DFT-HSE06 run on BaMg2Ga2N4 (Cm) finished: net magnetization = 0.00 μ_B/atom
DFT-HSE06 run on Bi3Mg2Ta3O14 (bismuth magnesium tantalum oxide) (P1, no. 1) finished: calculated energy gap = 4.15 eV
DFT-r2SCAN run on AlSi4C4N (R3m), (11-20) surface finished: ionization energy = 5.07 eV
Boltzmann transport at a constant relaxation time (r2SCAN's bands fitted to HSE06's, with spin-orbit coupling) run on Ge1 Na1 Te2 (P2/c, no. 13), temperature: 600, bands: hse06, doping: 21 finished: CRTA Seebeck coefficient α at an n-type doping level of 10²¹ cm⁻³ and 600 K = -71 μV K⁻¹, electron conductivity effective mass at n = 10²¹ cm⁻³ and 600 K = 0.93 m₀, complexity factor Nv*K* for n-type doping of 10²¹ carriers/cm³ at 600 K = 1.5, (S²σ)_max for electron doping (CRTA, τ = 10 fs, T = 600 K) = 20.1 μW/(cm K²), n-type PF_max (best axis, 600 K, τ = 10 fs) = 42.8 μW/(cm K²), n-type PF_best/PF_worst at 600 K and the optimal doping for the best axis = 6.9
r2SCAN+U run on TiV2O6 (titanium vanadium oxide) (Cm, no. 8) finished: formation energy per atom = -2.65 eV/atom
DFT-HSE06 run on Ag4 As1 Cl1 Se4 (I-4, no. 82) finished: calculated lowest direct bandgap = 1.43 eV, calculated band gap with SOC = 1.03 eV
DFT-HSE06 run on Ba6Y17InO32 (Pm) finished: calculated band gap with SOC = 2.73 eV
r2SCAN+rVV10 run on MgSb2Te4 (R-3m) finished: calculated density = 5.92 g/cm3, decomposition energy ΔEd (compound minus competing phases) = 14 meV/atom, cohesive energy per atom = 2.86 eV/atom
G0W0@r2SCAN run on Lu3ZrN4 (Cmmm), start: r²SCAN finished: hot-electron lifetime at 2 eV (G0W0) = 6.2 fs, electron λ_inel (2 eV, G₀W₀) = 4.0 nm, inelastic lifetime τ of 2 eV holes in the G0W0 approximation = 32.8 fs, G0W0 hole inelastic mean free path at 2 eV = 15.2 nm, electron λ_inel (5 eV, G₀W₀) = 1.5 nm
DFT-HSE06 run on LiCa2In (Fm-3m) finished: calculated energy gap = 0.00 eV
perturbation theory (r2SCAN) run on Ag3 As12 Ge3 K1 Si3 Sn4 (R3, no. 146), temperature: 300, bands: hse06, carriers: holes, doping: 19 finished: clamped-ion permittivity ε∞ used for AMSET transport calculations = 15.0
DFT-PBEsol run on Ta4ReSi3 (tantalum rhenium silicide) (I4/mcm, no. 140) finished: rigidity modulus = 123 GPa, tensile modulus = 317 GPa
DFT-r2SCAN run on Hf-Mn compound Hf3Mn (Cmcm, no. 63) finished: r.m.s. velocity on the Fermi surface = 2.35 10⁵ m/s, ħω_p,a = 2.99 eV, ωp,b = 1.56 eV, ħω_p,c = 1.79 eV
DFT-r2SCAN run on HfTa3B8 (P6/mmm) finished: rigidity modulus = 222 GPa, tensile modulus = 535 GPa
r2SCAN+rVV10 run on SiS2 (P21/c) finished: V/N = 22.9 Å³ per atom; vs experimental value: SiS2 (I-42d): volume 21.34 Å³/atom (diffraction)
a model fitted to full electron-phonon transport (PBEsol, on bands fitted to HSE06's) run on 3C-silicon carbide (remark: not converged) finished: optimal orientation-averaged n-type S²σ from a model fitted to full e-ph matrix elements = 140 μW/(cm K²)
Boltzmann equation in PET-MAD, on a structure that the potential relaxed and DFT didn't run on Mg2ZnN2 (magnesium zinc nitride) (R-3m, no. 166), temperature: 300, grain: 20 finished: isotropic average of the lattice thermal conductivity κl at room temperature from MLP-based BTE calculations = 33.39 W/(m·K), phonon thermal conductivity in the direction of highest conductivity at room temperature from Boltzmann transport calculations with an ML potential = 40.75 W/(m·K), lattice thermal conductivity along the least conductive direction at room temperature (BTE, machine-learned potential) = 29.71 W/(m·K), MLIP-based Boltzmann-transport lattice thermal conductivity anisotropy (highest/lowest direction) at room temperature = 1.37, isotropic average of κl at room temperature in the absence of isotopic disorder (MLFF-based Boltzmann transport calculation) = 37.47 W/(m·K), MLIP-predicted mean relative line width of the phonon modes at room temperature from the Peierls-Boltzmann equation = 0.67 %
phonons alone in r2SCAN, at 300 K run on Sc4TiB4N3 (P-3m1), spin-orbit: if heavy finished: phonon contribution to the electrical resistivity at room temperature = 32.04 μΩ-cm, r2SCAN electron mean free path at room temperature, including any spin-orbit correction = 11.4 nm
DFT-r2SCAN run on La2Ti2O5S2 (I4/mmm) finished: calculated density = 4.83 g/cm3, decomposition energy ΔEd (compound minus competing phases) = 6 meV/atom, cohesive energy per atom = 6.58 eV/atom
DFT-r2SCAN run on IrO2 (iridium oxide) (P42/mnm, no. 136) finished: formation energy per atom = -0.96 eV/atom; vs experimental value: formation enthalpy -58 kcal/mol (298 K)
DFT-PBEsol run on Ta4GaC4 (tantalum gallium carbide) (I4/m, no. 87) finished: formation energy per atom = -0.27 eV/atom
DFT-HSE06 run on MoB2S4 (P63/mmc) finished: calculated lowest direct bandgap = 2.47 eV, calculated band gap with SOC = 1.86 eV
DFT-r2SCAN run on Y3InTe6 (R3) finished: formation energy per atom = -1.30 eV/atom
r2SCAN+U+rVV10 run on B1 C1 Cu1 F4 O1 (R3m, no. 160), (01-18)-oriented surface finished: E_surf = 0.14 J/m^2
r2SCAN+rVV10 run on B1 Li1 Se2 (P-4m2, no. 115) finished: bulk modulus K = 64 GPa
r2SCAN+rVV10 run on Al1 Ga2 Li1 Mg6 Te9 (C222, no. 21) finished: formation energy per atom = -0.79 eV/atom
DFT-r2SCAN run on Ba3 N1 Sb1 (P63/mmc, no. 194), (10-11)-oriented surface finished: E_surf = 0.51 J/m^2
HSE06 with spin-orbit coupling run on B3 In1 N3 Sb2 Sc1 Te6 (P3, no. 143) finished: HSE06 overall share of conduction-band-edge spins along a single axis = 50 %, offset of the smallest direct gap above the band gap from the HSE06 hybrid functional with spin-orbit interaction = 0.00 eV, valley splitting at the valence band maximum (HSE06) = 0.000 meV, Rashba-like share of the spin pattern at the bottom of the conduction band (HSE06 hybrid functional) = 100 %, Rashba contribution to the spin texture at the valence band edge (HSE06) = 0.00 %
r2SCAN+U run on double perovskite Ca2FeOsO6 finished: rigidity modulus = 85 GPa, tensile modulus = 220 GPa
DFT-r2SCAN run on NbMo3N (niobium molybdenum nitride) (P4/nmm, no. 129) finished: α²F-weighted log-average phonon energy from r2SCAN = 24.0 meV, r2SCAN London penetration depth λL in the clean limit = 51 nm, r2SCAN superconducting coherence length in the clean limit = 6509 nm, relative spread of the superconducting gap Δk across the Fermi surface in r2SCAN = 403 %, twice the first moment of the Eliashberg function α²F(ω) in r2SCAN = 300 meV²
Boltzmann equation in r2SCAN+U run on NaCuO2 (sodium cuprate(III)) (Cmcm, no. 63), temperature: 300 finished: Tr(κph)/3 at room temperature from the phonon Boltzmann equation at the r2SCAN+U level = 14.88 W/(m·K), r2SCAN+U phonon thermal conductivity at room temperature in the direction of poorest heat conduction = 5.10 W/(m·K), ratio of the largest to the smallest principal lattice thermal conductivity at room temperature in r2SCAN with a Hubbard U correction = 6.4, r2SCAN+U average phonon linewidth-to-frequency ratio at room temperature = 2.0 %, relative contribution of phonon coherences to the lattice thermal conductivity at room temperature (BTE, r2SCAN+U) = 2.03 %
DFT-r2SCAN run on Be1 O4 Si1 Zn1 (R-3, no. 148) finished: bulk modulus K = 154 GPa